hexagonal O9 Sb2 Si3 (space group P63/m, #176) by PBE+D3(BJ) => formation energy -2.32 eV/atom
Cs2NaGdCl6 (space group Fm-3m) by PBE+U => formation energy -2.53 eV/atom; vs measured: formation enthalpy -2380 kJ/mol (ideal cryolite (elpasolite), cubic, single crystal, 298 K, solution calorimetry with thermochemical cycle)
trigonal Ca1 S3 Se1 Zn3 (space group P3m1, #156) by DFT-PBEsol => formation energy -0.99 eV/atom
CaCdPF (space group P4/nmm) by r2SCAN+rVV10+SOC => formation energy -1.96 eV/atom
trigonal Co1 Cu1 Ni1 (space group P3m1, #156) by PET-OMat-S (machine-learned potential) => formation energy 0.05 eV/atom
hexagonal ordered Hf0.5Ti0.5N (space group P-6m2, #187) by DFT-PBE => formation energy -1.64 eV/atom
rhombohedral ordered Ga0.4Al0.6Sb0.8As0.2 (space group R3m, #160) by DFT-PBE => formation energy -0.19 eV/atom
tetragonal Au5 H1 I4 (space group I4/mmm, #139) by PET-OMAD-S+D3(BJ) (machine-learned potential) => formation energy 0.06 eV/atom
YAP (YAlO3) by MACE-MPA-0+D3(BJ) (machine-learned potential) => formation energy -3.58 eV/atom; vs measured: formation enthalpy -1813.4 kJ/mol (perovskite, 298 K)
trigonal In1 Li1 Se2 (space group P3m1, #156) by PET-MAD-S 1.6 (machine-learned potential) => formation energy -0.97 eV/atom
tetragonal As3 In3 Mg2 (space group P4mm, #99) by MACE-MPA-0 (machine-learned potential) => formation energy 0.00 eV/atom
hexagonal Hg1 N2 Si1 (space group P-6m2, #187) by PET-MAD-S 1.6 (machine-learned potential) (remark: doubtful: it includes the strain energy of another functional's geometry) => formation energy 1.19 eV/atom
Ta2O5 (space group Cmmm) by DFT-PBE => formation energy -2.84 eV/atom; vs measured: Ta2O5 (phase not stated): formation enthalpy -2090.9 kJ/mol, or -3.0958 eV/atom (298 K)
trigonal Au1 Cu2 I3 (space group P3m1, #156) by DFT-PBEsol => formation energy -0.19 eV/atom
cubic PbZrO3 by DFT-r2SCAN (remark: doubtful: it includes the strain energy of another functional's geometry) => formation energy -2.67 eV/atom
GeSe (space group F-43m) by SCAN (remark: doubtful: it includes the strain energy of another functional's geometry) => formation energy 0.10 eV/atom; vs measured: GeSe (Pnma): formation enthalpy -0.26066 eV/atom (298.15 K)
orthorhombic As2 Ga1 In2 N1 (space group Imm2, #44) by revPBE => formation energy -0.05 eV/atom
rhombohedral As1 B1 In1 Sb1 (space group R3m, #160) by rev-vdW-DF2 => formation energy 0.15 eV/atom
LiCu2SbI6 (space group P4/m) by MS2 (remark: doubtful: it includes the strain energy of another functional's geometry) => formation energy -0.01 eV/atom
trigonal Al2 Ga4 N3 P3 (space group P3m1, #156) by DFT-PBEsol => formation energy -0.39 eV/atom
tetragonal Nb1 O4 Sc1 (space group P-4m2, #115) by DFT-PBE (remark: doubtful: it includes the strain energy of another functional's geometry) => formation energy -2.94 eV/atom
ordered GaSe0.5S0.5, two-dimensional crystal by DFT-r2SCAN => formation energy -0.73 eV/atom
LaGaO3 (space group I4/mcm) by SevenNet-l3i5 (machine-learned potential) => formation energy -2.67 eV/atom
tetragonal C6 Fe1 V9 (space group I4/m, #87) by DFT-PBE => formation energy -0.33 eV/atom